Calculated properties

Ca5YAg3 (Amm2)
functional: LDA
density of states within about 0.4 eV of the Fermi level: 0.932 states/eV per atom

NaLiMnI3Br (P1)
functional: PBEsol
hole mass (harmonic mean over directions): 1.406 m_e
shear modulus (Hill average): 1.77 GPa
Young's modulus (Hill average): 4.86 GPa
highest zone-centre vibration of the computed cell: 303.5 cm⁻¹
largest spin moment on one atom: 4.292 μB
energy of mixing from NaLiMnI4 and NaLiMnBr4 in the I-4 structure: 0.439 meV/atom

pucherite (BiVO4), (010)-oriented surface, 5.9 Å thick film
functional: r²SCAN
electron affinity: 4.62 eV

OsSbS (P21/c)
functional: B3LYP
computed band gap: 2.35 eV
experimental value: band gap 1.2 eV (powder, 300 K, handbook value)

Ti2CoNiSi2 (Pmc21)
functional: PBEsol
lowest optical phonon at the zone centre (negative if imaginary): 145.4 cm⁻¹

PtZn3 (Pmmn), Co atom occupying a Pt lattice site (Co_Pt), sublattice concentration 1/8
functional: r²SCAN
lattice constant a: 4.346 Å
lattice constant b: 5.302 Å
lattice constant c: 4.808 Å
mean distance from the doped site to its 12 nearest neighbours: 2.624 Å
change in volume per atom: -1.325 %

Tl2PbZrSe4 (C2/c), Sc substituting for Zr, 1 in 4
functional: r²SCAN
lattice constant a: 15.84 Å
lattice constant b: 8.548 Å
lattice constant c: 7.139 Å
mean distance from the doped site to its 6 nearest neighbours: 2.751 Å
change in volume per atom: -0.838 %

bixbyite Y2O3, Na atom occupying an Y lattice site (Na_Y) (site 1 of 2), sublattice concentration 1/16
functional: SOGGA
substitution energy: 9.20 eV

Zr2Ta2Rh (I4/mmm), (110) surface, 9.4 Å film
functional: r²SCAN
work function: 4.21 eV

(11-20)-oriented BeZnTe2 surface (P3m1), 6.2 Å thick film
functional: r²SCAN
electron affinity: 3.62 eV

ordered CaMg0.5Zn1.5 (R-3m), Ga atom occupying a Zn lattice site (Ga_Zn), sublattice concentration 1/12
functional: r2SCAN+SOC
density of states within about 0.4 eV of the Fermi level: 0.531 states/eV per atom

(110)-oriented Zr5C2N3 surface (I4/mmm), 4.6 Å thick film
functional: HSE06
density of states within about 0.2 eV of the Fermi level: 0.353 states/eV per atom

(100)-oriented CaAlSi surface (I41md), 12.6 Å thick film
functional: LDA
density of states within about 0.2 eV of the Fermi level: 0.417 states/eV per atom

HfMn2P2, (100) film, about 8 Å thick (on the ordered crystal's own axes)
functional: PBEsol
lattice constant a: 3.804 Å
lattice constant b: 8.869 Å
mean distance to the nearest neighbour: 2.307 Å
height between the outermost atoms: 5.872 Å

(110)-oriented CoPt8 surface (I4/mmm), 11.7 Å thick film
functional: HSE06
remark: doubtful
work function: 5.53 eV

(110)-oriented RhCoZnAl surface (F-43m), 4.1 Å thick film
functional: PBEsol+SOC
net magnetic moment: 0.32 μB per atom

ordered Ta0.75Nb0.25W2 (P3m1), Zr atom occupying a Ta lattice site (Zr_Ta) (next to 3 Nb and 5 W), sublattice concentration 1/12
functional: HSE06
substitution energy: 1.00 eV

(100)-oriented GaSb surface (I-4m2), 8.2 Å thick film
functional: r²SCAN
mean distance to the nearest neighbour: 2.800 Å
distance between the film's outermost nuclei: 5.630 Å
shortest distance between two atoms: 2.761 Å

YbHBr (P4/nmm)
functional: HSE06
shear modulus (Hill average): 10.93 GPa
Young's modulus (Hill average): 25.74 GPa
elastic constant C11: 75.90 GPa
elastic constant C12: 8.69 GPa
elastic constant C13: 4.87 GPa
elastic constant C33: 5.06 GPa

TiAl3 (I4/mmm), Nb atom occupying a Ti lattice site (Nb_Ti) (site 2 of 2), 12.5% Nb-doped
functional: r²SCAN
lattice constant a: 3.849 Å
lattice constant c: 33.66 Å
mean distance from the doped site to its 12 nearest neighbours: 2.826 Å
change in volume per atom: 0.107 %

(010)-oriented marcasite-type OsTe2 surface, 12.8 Å thick film
functional: PBEsol
surface energy: 1.27 J/m²

NbRuGe (P-6m2)
functional: vdW-DF-cx
density of states within about 0.2 eV of the Fermi level: 0.504 states/eV per atom
mean Fermi velocity: 5.660 10⁵ m/s

Ga3Al5N4P4 (Pm), neutral P vacancy (V_P) (site 1 of 4), 32 atoms per supercell
functional: PBEsol
remark: doubtful
net spin moment of the cell: 0.496 μB
largest spin moment on one atom: 0.050 μB

ZrPtGe (Pnma), (001) surface, 7.7 Å film
functional: r²SCAN
mean distance to the nearest neighbour: 2.628 Å
distance between the film's outermost nuclei: 6.290 Å
shortest distance between two atoms: 2.512 Å